Al2 Ga1 In1 N4 (C2/m) was studied in HSE06, where its atomic volume equals 9.6 A^3/atom.

Within PBEsol+DMFT, Au3 Mn2 Pd3 (Pmmm) is found to have a highest long-lived on-site d-electron moment in the paramagnetic (PM) phase of 4.083 μB and a max. instantaneous d moment of 4.157 μB.

Fe2Ga (P-3m1) was studied in LDA, where its magnetic moment per atom equals 1.35 μB/atom.

Cu1 F4 Na2 (P2$_1$/c) (+2.4% biaxial strain in the (010) plane) was studied in PBEsol+U, where its magnetic moment per atom equals 0.14 μB/atom.

gamma-TiAl (+4.5% shear strain between [110] and [001]) was studied in PBEsol, where its electronic DOS in a window of about ±0.2 eV centered on the Fermi energy equals 0.918 states/eV per atom, its average v$_F$ equals 3.651 10⁵ m/s, its E(ε) − E(0) equals 12.04 meV atom⁻¹ and its shearing stress (τ) equals 5.428 GPa.

Within rVV10, C$_{14}$H$_6$Br$_2$O$_2$ (P-1) (at 6 GPa) is found to have a theoretical smallest valence-to-conduction band gap at the same k-point of 0.918 eV.

Within HISS, Fe8 Ge3 Si1 Zr2 (Amm2) (spins ferromagnetic) is found to have an atomic volume of 15.0 A^3/atom.

When unstrained Nb2AlC (P63/mmc) is measured, the bulk modulus is 208 GPa (anvil cell compression). Nb2AlC (P63/mmc) (on the lattice of Zr2AlC) was studied in SevenNet-0 (machine-learned potential), where its K$_0$ equals 71 GPa.

Pt1 V1 (Pm-3m) was studied in r2SCAN+rVV10 (remark: doubtful), where its real part of the complex refractive index at 589 nm equals 1.616.

C6 Cl2 N4 S2 (P2$_1$/c) (at 6 GPa) was studied in rVV10, where its directionally averaged hole effective mass (harmonic mean) equals 2.391 mₑ.

Within PET-OMat-S (machine-learned potential), Nb1 O10 Sb1 Ta2 (Cm) is found to have a wavenumber of the lowest-lying optical phonon at the Brillouin zone centre (negative if imaginary) of -32.93 1/cm.

Within vdW-DF-C09, P1 Sc4 Te4 (I4/m) is found to have a theoretical energy gap of 0.00 eV.

Co4Ta2Si3Ge (Amm2) was studied in PET-OMat-S (machine-learned potential), where its E$_f$ equals -0.39 eV per atom.

Within HSE06, Ca1 Sb2 Sn1 (I-42d) (remark: doubtful: it includes the strain energy of another functional's geometry) is found to have an E$_f$ of -0.36 eV per atom.

Cl5 Cs2 O1 Ta1 (I4mm) was studied in LDA, where its atomic volume equals 26.0 A^3/atom.

Mg2NiGaO6 (R3) (on the lattice of Mg2PtGaO6) was studied in PBEsol+DMFT, where its highest long-lived on-site d-electron moment in the paramagnetic (PM) phase equals 0.080 μB, its max. instantaneous d moment equals 1.216 μB and its quasiparticle mass renormalisation equals 1.048.

Nb1 Sb1 Ti1 (I4mm) was studied in vdW-DF-cx, where its E$_f$ equals -0.32 eV per atom.

As measured, unstrained Mo3Si (Pm-3n) has a band gap of 0 eV (a metal, no gap). Within LDA, A15 Mo3Si (Pm-3n) (+3% biaxial strain in the (001) plane) is found to have a theoretical energy gap of 0.00 eV.

Cd4AgAl3 (P4/mmm) was studied in HSE06, where its atomic volume equals 19.7 A^3/atom.

Within r2SCAN, C1 Si7 Sn2 (R3m) is found to have an atomic volume of 20.6 A^3/atom.

Within HSE06, Cd1 Mg1 S4 Zn2 (R3m) (+1.5% biaxial strain in the (0001) plane) is found to have a theoretical energy gap of 2.79 eV.

Within PET-OMat-S (machine-learned potential), Au1 Ni9 Sn2 (P4/mmm) is found to have a K$_0$ of 168 GPa.

Cu1 Ir2 Zr3 (Cmmm) (-4.5% uniaxial strain along [001], other dimensions held) was studied in PET-OMAD-S (machine-learned potential), where its E(ε) − E(0) equals 21.85 meV atom⁻¹ and its uniaxial stress (tension positive) equals -8.866 GPa.

Cd1 Cu2 Se3 Si1 Te1 (Cm) was studied in LMBJ, where its directionally averaged hole effective mass (harmonic mean) equals 0.508 mₑ.